Calculated properties

Compound  Space group  Method  Calculated band-gap energy [eV]  lab value
Ca2MgF6  P312  HSE06  9.1  -
BaCaNb$_{4}$O$_{8}$  P2$_{1}$/m  r2SCAN  1.0  -
Cs$_{5}$Ag$_{3}$Cl$_{4}$  P$\bar{3}$m1  vdW-DF3-opt2  0.0  -
TlSbSe$_{2}$  Fd$\bar{3}$m  HSE06  0.0  TlSbSe2 (monoclinic, P21): band gap = 0.82 eV (single crystal)
BaMgSbH  P4/nmm  r2SCAN  1.3  -
Ga$_{4}$GeS$_{4}$  Cc  HSE06  2.9  -
SnBrF  P21  G0W0 with spin-orbit coupling  4.1  -
Cu$_{3}$PSe$_{4}$  Pmn2$_{1}$  HSE06  1.1  band gap = 1.35 eV (optical band gap)
ordered Zr$_{0.5}$Ti$_{0.5}$O$_{2}$  Pc  HSE06  4.6  Zr0.5Ti0.5O2 (alloy, Pbcn): band gap = 3.65 eV (diffuse reflectance at room temperature)
SrHF  P$\bar{6}$2m  HSE06  4.9  -
Tl$_{3}$SbO$_{4}$  P6$_{3}$  G0W0 with spin-orbit coupling  3.9  -
ZnThTeO6  P-31c  HSE06  5.1  -